Calculated properties

| Formula | Space group | Case | Theory | Remark | Result | lab value |
|---|---|---|---|---|---|---|
| TiNbRu4RhAl3 | Amm2 | - | PET-OMat-S (machine-learned potential) | - | bulk modulus K 203 GPa | - |
| rock-salt SnTe | Fm-3m | +2% biaxial strain in the (001) plane | LDA | - | E_strain 10.33 meV per atom; average of the two in-plane principal stresses (tension taken as positive) 2.599 GPa | - |
| BaSr2Ti3O9 | P4/mmm | - | r2SCAN+rVV10 | - | calculated direct band gap 2.521 eV | - |
| La2Mn3AuSi4 | P-4m2 | +1.5% biaxial strain in the (001) plane | LDA | - | calculated E_g 0.0 eV | - |
| NaLiTa2O6 | Pmm2 | - | PBE | - | E_f -2.7 eV atom⁻¹ | - |
| Fe2Co3Pt3 | Pmmm | - | PBEsol | doubtful: it includes the strain energy of another functional's geometry | E_f -0.1 eV atom⁻¹ | - |
| LaSc2S4Br | P4/mmm | +4.5% shear strain between [001] and [100] | r²SCAN | doubtful | static ε_r 14 | - |
| Rb2MnSe2 | Ibam | +2.4% biaxial strain in the (100) plane | PBE | - | average volume per atom 35 Å³/atom | unstrained Rb2MnSe2 (Ibam): volume 33.13 Å³/atom (diffraction) |
| Ta2CrC3 | Immm | - | revPBE | - | DOS within ~0.2 eV of E_F 0.320 states/eV per atom; spin polarisation near the Fermi level 11.92 %; maximum spin magnetic moment on a single atom 2.038 μ_B | - |
| ZnNiCo4S8 | F-43m | - | PET-OMat-S (machine-learned potential) | - | VRH shear modulus G 37.24 GPa; modulus of elasticity (Hill average) 100.2 GPa; single-crystal elastic constant C11 158.4 GPa; single-crystal elastic constant C12 82.52 GPa; single-crystal elastic constant C44 36.79 GPa | - |
| PbSe2O5 | P21/c | - | PBE | - | E_f -0.7 eV atom⁻¹ | - |
| FeCo3PtNi3 | P4mm | - | PBE | - | DOS within ~0.2 eV of E_F 1.043 states/eV per atom; spin polarisation near the Fermi level -65.81 %; maximum spin magnetic moment on a single atom 2.780 μ_B | - |